DFT results

formula & symmetry & functional & remark & T$_{Debye}$ [K] & observed \\
\hline
half-Heusler LuPtBi & F-43m & r2SCAN0 & - & 233 & Debye temperature 190 K (cubic half-Heusler, calorimetric, specific heat) \\
tetragonal TlInTe2 & I4/mcm & HSE06+D3 & - & 167 & Debye temperature 148 K (TlSe type) \\
Ba$_4$Ag$_3$Ge$_{20}$ & Pm-3n, No. 223 & PBE0 & perhaps far from converged in the k-mesh & 218 & Debye temperature 240 K (type-I clathrate, diffraction, single-crystal XRD ADPs) \\
rock-salt KCl & Fm-3m & HSE06+D3 & - & 245 & Debye temperature 233 K (calorimetric, near 0 K, from T^3 law) \\
AlB2-type MgB2 & P6/mmm & PBE0 & - & 1067 & Debye temperature 750 K (calorimetric, from zero-field background analysis, specific heat) \\
tiemannite (mercury selenide) & - & r2SCANh & - & 148 & Debye temperature 151 K (zincblende, from elastic constants, low-temperature limit) \\
naquite (iron monosilicide) & - & B3LYP & - & 610 & Debye temperature 494 K (epsilon, from Mössbauer f-factor, 300-850 K, Mössbauer spectroscopy) \\
CrSb2 & Pnnm & r2SCAN0 & - & 287 & Debye temperature 290 K (marcasite/loellingite type, 90 K, calorimetric, maximum of the temperature-dependent Debye temperature) \\
scheelite-type strontium molybdate & I4$_1$/a, No. 88 & HSEsol & - & 377 & Debye temperature 252 K (scheelite, from elastic constants) \\
CrP$_4$ (chromium tetraphosphide) & C2/c, No. 15 & r2SCANh & - & 637 & - \\
ZnWO4 & P2/c & PBE0 & - & 376 & - \\
alpha-titanium silicon carbide & - & HSE06 hybrid DFT & - & 849 & Debye temperature 784 K (312 MAX phase, from elastic constants) \\